Simulation summary

ordered Nb$_{0.5}$Ta$_{0.5}$Ru (#225); PET-OMAD-S (machine-learned potential); volume: 15.5 Å³/atom
LuAuSn (#216); DFT-PBEsol (remark: without LO-TO splitting); highest zone-center phonon: 143 cm-1
GaSbBP$_{3}$ (#156); PET-OMAD-S (machine-learned potential); lowest optical phonon at the zone centre (negative if imaginary): 47.88 cm⁻¹
TaWMoC2 (R3m); DFT-PBEsol; resistivity times mean free path, ρλ (along c): 13.75 10⁻¹⁶ Ω m²
NbV$_{2}$B$_{6}$ (#166); MS2 (remark: doubtful: it includes the strain energy of another functional's geometry); formation energy: -0.67 eV/atom
ordered Cd$_{0.5}$Zn$_{0.5}$Te (#160); DFT-PBEsol; elastic constant C13: 29.40 GPa; elastic constant C33: 81.20 GPa; elastic constant C44: 15.71 GPa; Poisson's ratio (Hill average): 0.324; longitudinal speed of sound in a polycrystal: 3.444 km/s; transverse speed of sound in a polycrystal: 1.756 km/s
AlAs (aluminum arsenide), ε_[001] = -0.8%, uniaxial; DFT-PBEsol (remark: without LO-TO splitting); highest zone-center phonon: 355 cm-1 [experiment: unstrained AlAs (zinc blende, F-43m): highest zone-centre phonon 363 cm⁻¹ (Raman)]
rock-salt ZrC (Fm-3m), at 16 GPa; PET-OMAD-S (machine-learned potential); longitudinal speed of sound in a polycrystal: 8.353 km/s; transverse speed of sound in a polycrystal: 4.822 km/s; elastic Debye temperature: 698.2 K [experiment: ZrC (Fm-3m) at ambient pressure: longitudinal speed of sound 8.24 km/s (298 K); ZrC (NaCl type, Fm-3m) at ambient pressure: Debye temperature 617 K (298 K, diffraction, X-ray Debye-Waller factors)]
B3 aluminum phosphide, at 6 GPa; DFT-PBEsol; mean lattice thermal conductivity at 300 K: 88.69 W/(m K); mean lattice thermal conductivity at 300 K with a single isotope of each element: 88.69 W/(m K) [experiment: AlP (zincblende, F-43m) at ambient pressure: thermal conductivity 90 W/(m K) (298 K)]
TiRu2Al (P4/mmm); DFT-PBEsol; resistivity from phonons at 300 K (in the basal plane): 12.84 μΩ cm; resistivity from phonons at 300 K (along c): 7.875 μΩ cm; electron-phonon coupling constant λ: 0.287; electrons' mean free path at 300 K: 10.42 nm
AlBPSb (#156), at 12 GPa; DFT-r2SCAN; volume: 17.5 Å³/atom
Mg$_{2}$Si (magnesium silicide) (#225); DFT-PBEsol; lattice constant a: 6.324 Å; density: 2.015 g/cm³; mean distance to the nearest neighbour: 2.738 Å [experiment: a = 6.34 Å (300 K), density 1.94 g/cm³ (fluorite, 293 K)]